DFT results

Crystal & Space group & System & Method & Remark & Result & expt. \\
\hline
Cs$_2$TeBr$_3$Cl$_3$ & Fmm2 & - & DFT-PBEsol & - & calculated density 4.038 g/cm^3; average distance from each atom to its closest neighbor 2.869 Å; lattice parameter a 10.60 Å; lattice constant b 10.72 Å; c lattice constant 10.71 Å; mean Cl NN distance 2.547 Å & - \\
NbWSSe$_3$ & Pmm2 & Ta substitutional on Nb (Ta$_\text{Nb}$) (next to 4 S and 2 Se), 1/4 substitution & rVV10 & - & average DOS within approximately ±0.4 eV of the Fermi level 0.435 states/eV per atom & - \\
Li$_2$HfMoO$_6$ & R3 & neutral Li vacancy (V$_\text{Li}$) (3-fold site), supercell size: 40 atoms & DFT-PBEsol & - & calculated largest E$_g$ near the Fermi energy 2.259 eV; calculated ε(lowest unoccupied) − ε(highest occupied) 0.000 eV & - \\
rock salt indium monophosphide & Fm$\bar{3}$m & (110) facet, 9.8 Å thick layer & DFT-PBE & - & average distance from each atom to its closest neighbor 2.684 Å; film thickness t from the outermost nuclear positions 7.706 Å; shortest interatomic distance d$_{min}$ 2.660 Å & - \\
Sn$_3$Si$_5$ & Amm2 & - & DFT-r2SCAN & - & calculated density 4.104 g/cm^3; average distance from each atom to its closest neighbor 2.474 Å; lattice parameter a 4.100 Å; lattice constant b 8.305 Å; c lattice constant 11.80 Å; average distance from Sn to its 4 nearest neighbors 2.633 Å & - \\
ScNbC$_2$ & R$\bar{3}$m & biaxial ε$_∥$ = -0.5% in (0001) ∥ {111}_cubic & DFT-PBE & - & average DOS within approximately ±0.4 eV of the Fermi level 0.176 states/eV per atom & - \\
HgTe (mercury(II) telluride) & F$\bar{4}$3m & - & Stillinger-Weber (force field) & - & average volume per atom 33.7 Å^3/atom & volume = 33.50 Å³/atom (diffraction) \\
CoAl (cobalt monoaluminide) & R$\bar{3}$m & (10$\bar{1}$0) facet, 5.4 Å thick layer & DFT-PBEsol & - & surface energy 1.96 J m⁻² & - \\
cadmoselite (cadmium(II) selenide) & - & (10$\bar{1}$0) facet, 11.2 Å thick layer & DFT-PBEsol & - & average distance from each atom to its closest neighbor 2.590 Å; film thickness t from the outermost nuclear positions 9.236 Å; shortest interatomic distance d$_{min}$ 2.526 Å & - \\
HfSnSe$_2$Te$_2$ & Pm & neutral Sn-on-Te antisite (Sn$_\text{Te}$) (next to 2 Hf and 1 Sn), 24-atom supercell, referenced to the pure elements & rev-vdW-DF2 & doubtful: it includes the strain energy of another functional's geometry & defect formation enthalpy ΔH$_f$ 0.46 eV & - \\
ZrCuSiP & P4/nmm & neutral P vacancy (V$_\text{P}$), 32-atom supercell, referenced to the pure elements & DFT (LDA) & doubtful: it includes the strain energy of another functional's geometry & defect formation enthalpy ΔH$_f$ 2.71 eV & - \\
6H-CdI2 & P-3m1 & sheet, 4 layers & PBE+D3(BJ) & - & energy of cleavage 0.23 J m⁻² & - \\
Ag$_6$GaSn & P$\bar{6}$m2 & - & r2SCAN+rVV10 & - & average DOS within approximately ±0.4 eV of the Fermi level 0.290 states/eV per atom & - \\
Fe (elemental iron) & Im$\bar{3}$m & (111) facet, 12.7 Å thick layer & EAM (force field) & - & surface energy 2.00 J m⁻² & Fe (Im-3m): mean surface energy = 2.1 J/m² (generally measured just below the melting point) \\
CdI2-type hafnium(IV) sulfide & - & nanosheet, layer count 1 & DFT-PBEsol & - & conduction band minimum below the vacuum level 5.24 eV & - \\
TiNbAl$_6$ & C2/m & Zn substitutional on Al (Zn$_\text{Al}$) (next to 8 Al, 1 Nb and 3 Ti), 16.7% Zn doping & DFT-PBE & - & average DOS within approximately ±0.4 eV of the Fermi level 0.429 states/eV per atom & - \\
MgZnTe2 & P3m1 & (11-20) surface, 6.6 Å film & PET-OMat-S (machine-learned potential) & - & surface energy 0.24 J m⁻² & - \\
ThCl4 & I41/amd & - & DFT-PBEsol & - & average volume per atom 26.8 Å^3/atom & volume = 26.88 Å³/atom (diffraction) \\
rock salt lead monoselenide & - & (110) facet, 17.5 Å thick layer & DFT-PBEsol & - & average distance from each atom to its closest neighbor 2.909 Å; film thickness t from the outermost nuclear positions 15.12 Å; shortest interatomic distance d$_{min}$ 2.870 Å & - \\
2H-molybdenum(IV) telluride & P6$_3$/mmc & - & revTPSS & - & calculated largest E$_g$ near the Fermi energy 0.701 eV; calculated ε(lowest unoccupied) − ε(highest occupied) 0.701 eV & band gap = 1.0 eV (2H, indirect, bulk) \\
Pb$_2$SnTiO$_6$ & I4/m & (100) facet, 5.7 Å thick layer & DFT-PBEsol & - & E$_{vac}$ − E$_{VBM}$ 4.45 eV & - \\
Al$_2$GaAs$_3$ & Imm2 & (010) facet, 12.2 Å thick layer & MACE-MPA-0 (machine-learned potential) & - & surface energy 0.66 J m⁻² & - \\
TaSiC$_2$ & R3m & (11$\bar{2}$0) facet, 6.4 Å thick layer & DFT-PBEsol & - & calculated smallest direct gap 0.395 eV & - \\
3R-tantalum carbosulfide & R$\bar{3}$m & P substitutional on S (P$_\text{S}$), 1/14 substitution & DFT (LDA) & - & average DOS within approximately ±0.4 eV of the Fermi level 0.250 states/eV per atom & - \\